First-principles data

compound, space group, system, functional, V/N [Å3/atom], experiment
CuGa2Si2N5, "Cmc2_1, No. 36", -, r²SCAN, 10.4, -
GaF3, "R-3c, No. 167", -, r²SCAN, 11.5, "volume = 11.77 Å³/atom (293 K, diffraction)"
In2Ge2Te5, "R-3m, No. 166", -, r2SCAN+rVV10, 32.0, -
Zn2OTe, "I-42d, No. 122", -, r2SCAN+rVV10, 18.2, -
V2MoS6, "P6_3/mmc, No. 194", no spin, r2SCAN+rVV10, 17.5, -
AgCrVO4, P4/nmm, -, r2SCAN+U, 12.1, -
GeSbBr8, "P4_2/nnm, No. 134", -, r2SCAN+rVV10, 36.6, -
Rb3Ti4F16, "P-4m2, No. 115", -, r²SCAN, 16.6, -
SiS3, "P-1, No. 2", -, r2SCAN+rVV10, 24.9, -
Ba2LaGaS5, Pbcm, -, r²SCAN, 26.0, -
HfTa2O7, Pnma, -, r2SCAN+rVV10, 12.2, -
Be2(BO3)(NO3), P21, -, r²SCAN, 10.7, -
CaSmNiFeO6, "P2_1, No. 4", -, r2SCAN+U, 10.9, -
Co2GeTe5, "P2/m, No. 10", -, r2SCAN+rVV10, 24.2, -
LiMg8Mn2ScV3O15, "Cm, No. 8", -, HSE06, 9.7, -
NaLiRuNbO6, "Pc, No. 7", -, r²SCAN, 10.8, -
BaSO4, "Cmcm, No. 63", -, r²SCAN, 16.4, BaSO4 (Pnma): volume = 14.46 Å³/atom (diffraction)
Li2Ru2B3, I4/mmm, -, r²SCAN, 12.7, -
Bi2Mg8Te5, "I-4m2, No. 119", -, r2SCAN+rVV10, 32.5, -
Zn6In3GaAl2S15, "P31m, No. 157", -, optB86b-vdW, 20.4, -
Sc2SnSe5, "Cm, No. 8", -, r2SCAN+rVV10, 25.0, -
Na3NbO4, I-43m, -, r²SCAN, 12.1, "Na3NbO4 (C2/m): volume = 12.25 Å³/atom (300 K, diffraction)"
AgGa2ZrO6, P2/c, -, r²SCAN, 11.5, -
Cu6ZnO8, "Fm-3m, No. 225", -, r²SCAN, 12.2, -
alpha-GaGeTe, -, -, r2SCAN+rVV10, 27.7, -
Sc4Nb2C3O3, "P-3m1, No. 164", -, r²SCAN, 11.4, -
ZnFeO2, "Fdd2, No. 43", -, r2SCAN+U, 12.1, -
Ta2Bi2O, "P-1, No. 2", -, r2SCAN+rVV10, 22.9, -
Zr4V3CrAs4, "P4/mmm, No. 123", -, r²SCAN, 16.9, -
SrYGaTe4, "Pnma, No. 62", -, r²SCAN, 36.5, -
CsRuO4(O2)Cl, "P-1, No. 2", -, r²SCAN, 25.2, -
Zr5Pb3O, "P6_3/mcm, No. 193", -, r²SCAN, 20.5, -